First-principles data

compound & symmetry & case & measured & theory & remark & result \\
\hline
RhCu3Al6 & P3m1 & - & - & PET-MAD-S 1.6 (machine-learned potential) & - & formation enthalpy -0.43 eV/atom \\
ZnNi$_{2}$Ti$_{3}$ & P4/mmm, tetragonal & - & - & r2SCAN & - & DOS near E$_{F}$ (about ±0.4 eV) 1.208 states/eV per atom \\
GeS$_{2}$ & P4$_{2}$/nmc, tetragonal & Pt$_{\mathrm{Ge}}$ defect, 1 of 8 replaced & - & TPSS & - & optical reflectance for 589 nm light 24.94 %; refractive index at 589 nm 2.893; k at 589 nm 0.512; refractive index at 193 nm 1.926 \\
ordered CoSe$_{1.25}$S$_{0.75}$ & R3, rhombohedral & - & - & LDA & - & DOS near E$_{F}$ (about ±0.4 eV) 0.743 states/eV per atom \\
G-phase Al$_{16}$Ni$_{7}$Ti$_{6}$ & - & Ni$_{\mathrm{Al}}^{0}$ defect (12-fold site), periodic cell with 29 atoms & - & BEEF-vdW & - & DOS near E$_{F}$ (about ±0.4 eV) 0.495 states/eV per atom \\
GaNiMg & P$\bar{6}$2m, hexagonal & - & - & r²SCAN-L & - & DOS near E$_{F}$ (about ±0.4 eV) 0.495 states/eV per atom \\
delafossite ScCuO2 & R-3m & Lu substituting for Sc, 1 in 7 & undoped ScCuO2 (3-layer polytype, R-3m): optical gap 3.88 eV (powder, UV-vis absorption spectra) & DSH & - & calculated width of the largest electronic gap close to E$_{F}$ 4.559 eV; calculated energy separation between the highest filled and lowest empty states 4.559 eV \\
AlPd$_{2}$Sr & R$\bar{3}$m, rhombohedral & - & - & PET-OMat-S (machine-learned potential) & - & B$_{0}$ 54 GPa \\
Co$_{6}$Hf$_{2}$B & - & (111)-oriented slab, ~9 Å thick, indexed on the ordered crystal's axes & - & vdW-DF-cx & - & DOS near E$_{F}$ (about ±0.2 eV) 1.051 states/eV per atom; near-E$_{F}$ spin polarization -44.97 %; largest single-site spin moment (m$_{max}$) 0.659 μB \\
MnRb$_{2}$F$_{5}$ & P4/mmm, tetragonal & V$_{\mathrm{Rb}}^{0}$ defect, periodic cell with 32 atoms & - & r2SCAN & doubtful & net spin magnetisation per cell 0.016 μB; largest single-site spin moment (m$_{max}$) 3.183 μB \\
Ru$_{3}$BiO$_{6}$ & R3, rhombohedral & - & - & r²SCAN+D3(BJ) & - & DOS near E$_{F}$ (about ±0.4 eV) 0.627 states/eV per atom \\
ordered In$_{0.375}$Ga$_{0.125}$Al$_{0.5}$Sb$_{0.125}$As$_{0.875}$ & Pm, monoclinic & - & - & r2SCAN & - & average volume per atom 25.6 Å³ per atom \\
Cu$_{4}$Ni$_{3}$ & C2/m, monoclinic & (0 0 1) slab, 15.6 Å thick film & - & r²SCAN+rVV10 & - & DOS near E$_{F}$ (about ±0.2 eV) 0.726 states/eV per atom; near-E$_{F}$ spin polarization -52.12 %; largest single-site spin moment (m$_{max}$) 0.699 μB \\
PtAg3HgCu3 & Pmmm & - & - & r2SCAN & - & DOS near E$_{F}$ (about ±0.4 eV) 0.262 states/eV per atom \\
BaRu2Ge2 & Fddd & - & - & BEEF-vdW & - & DOS near E$_{F}$ (about ±0.2 eV) 0.296 states/eV per atom \\
MgIn2Bi & P4/mmm & - & - & LDA & doubtful & DOS near E$_{F}$ (about ±0.4 eV) 0.435 states/eV per atom \\
Ga$_{4}$Cu$_{2}$YCa & Amm2, orthorhombic & - & - & PBEsol & - & formation enthalpy -0.49 eV/atom \\
Mo$_{2}$TaTi & P4mm, tetragonal & - & - & PBEsol & - & Debye characteristic temperature from elastic data 357.7 K \\
Rh$_{2}$MnS$_{4}$ & I4$_{1}$/amd, tetragonal & - & - & SOGGA11 & - & calculated width of the largest electronic gap close to E$_{F}$ 0.513 eV; calculated energy separation between the highest filled and lowest empty states 0.513 eV \\
Ti3Nb2CN4 & I4mm & neutral Ti vacancy (site 3 of 3), 50-atom cell, from the pure elements & - & PBEsol & doubtful & energy of formation 3.17 eV \\
Ti$_{2}$La$_{3}$N$_{6}$ & I4/mmm, tetragonal & (1 0 1) slab, 3.9 Å thick film & - & LDA & - & workfunction 4.40 eV \\
LiBC & P6$_{3}$/mmc, hexagonal & (11$\bar{2}$0) slab, 4.1 Å thick film & - & HSE06@PBE & - & IP 4.14 eV \\
RhIr$_{5}$ & Amm2, orthorhombic & (1 1 0) slab, 6.9 Å thick film & - & r2SCAN & - & calculated E$_{gap}$ 0.00 eV \\
SnCu$_{2}$P$_{2}$ & P$\bar{3}$m1, trigonal & (10$\bar{1}$1) slab, 11.8 Å thick film & - & LDA & doubtful: it includes the strain energy of another functional's geometry & surface energy γ 0.66 J/m² \\